At the r2SCAN+D3(BJ) level, V3Se4Te2 (P3m1) (spins ferromagnetic) shows a density of states within about 0.4 eV of the Fermi energy of 0.354 states/eV per atom, a spin polarization near the Fermi level of -2.03 % and a maximum local spin moment of 1.189 Bohr magnetons.
At the HSE06 level, CoNi2Ag3Sn6 (Pm) shows a density of states within about 0.4 eV of the Fermi energy of 0.316 states/eV per atom.
According to BLYP, Ag1 Cu8 In3 (R3m, No. 160) has a density of states within about 0.4 eV of the Fermi energy of 0.360 states/eV per atom.
According to PBEsol, Ge5Si4C3 (Pm) has a density of states within about 0.4 eV of the Fermi energy of 0.113 states/eV per atom.
At the r²SCAN level, C1 Sc2 Sr4 (I4$_{1}$/amd, No. 141) shows a density of states within about 0.4 eV of the Fermi energy of 1.866 states/eV per atom.
At the r²SCAN level, SrRh2SiGe (Fmm2) (Fmm2 order) shows a density of states within about 0.4 eV of the Fermi energy of 0.317 states/eV per atom and a configurational energy (I4mm ordering taken as zero) of -0.564 meV per atom.
According to optPBE-vdW, triclinic CuWO4 (P-1) has a density of states within about 0.4 eV of the Fermi energy of 0.225 states/eV per atom, a spin polarization near the Fermi level of -29.96 % and a maximum local spin moment of 0.609 Bohr magnetons. As measured, it has an ordered moment of 0.67 μB (triclinic cuproscheelite, for Cu).
At the PBEsol level, Ir1 Ni2 Pt1 Sc2 (C2/c, No. 15) ([001], [010] shear strain component = +1.12%) shows a density of states within about 0.4 eV of the Fermi energy of 0.861 states/eV per atom, an E(ε) − E(0) of 0.470 meV per atom and a shearing stress (τ) of 0.901 GPa.
At the TPSS level, YPd2Bi (Fm-3m) shows a density of states within about 0.4 eV of the Fermi energy of 0.332 states/eV per atom.
At the MS-B86bl level, C5 Si4 Sn3 (P3m1, No. 156) (cell parameters taken from Ge$_{3}$Si$_{4}$C$_{5}$) shows a density of states within about 0.4 eV of the Fermi energy of 0.251 states/eV per atom.
At the BLYP level, Cr1 N2 Zr1 (C2/m, No. 12) (spiral magnetic structure, 120° turn angle) shows a density of states within about 0.4 eV of the Fermi energy of 0.504 states/eV per atom, a maximum local spin moment of 2.448 Bohr magnetons and a ΔE relative to the FM-initialised state of 122.0 meV per Cr atom.
At the r²SCAN level, Ag1 Ca2 Cu1 La2 O8 (Amm2, No. 38) (cell parameters taken from Ba$_{2}$La$_{2}$CuAgO$_{8}$) shows a density of states within about 0.4 eV of the Fermi energy of 0.261 states/eV per atom.
At the r2SCAN+D3(BJ) level, Hf2 S5 Se3 Ta2 (P3m1, No. 156) (1.5 GPa) shows a density of states within about 0.4 eV of the Fermi energy of 0.326 states/eV per atom.
At the PBEsol level, Mn3 Pd12 Sc1 (P4/mmm, No. 123) shows a density of states within about 0.4 eV of the Fermi energy of 0.914 states/eV per atom, a spin polarization near the Fermi level of 9.47 % and a maximum local spin moment of 3.824 Bohr magnetons.
According to PBEsol, Ba1 Pb3 (R-3m, No. 166) (uniaxial strain ε = +0.75% along [0001]) has a density of states within about 0.4 eV of the Fermi energy of 0.508 states/eV per atom and a uniaxial stress (+ tensile, − compressive) of 0.446 GPa.
According to r²SCAN, Ag3 Mn3 Se8 V1 (R-3m, No. 166) has a density of states within about 0.4 eV of the Fermi energy of 0.371 states/eV per atom, a spin polarization near the Fermi level of 91.73 %, a modulus of rigidity (Hill average) of 16.70 GPa, a Young's modulus (Voigt–Reuss–Hill average) of 45.97 GPa, a C$_{11}$ of 99.02 GPa and a C$_{12}$ of 44.00 GPa.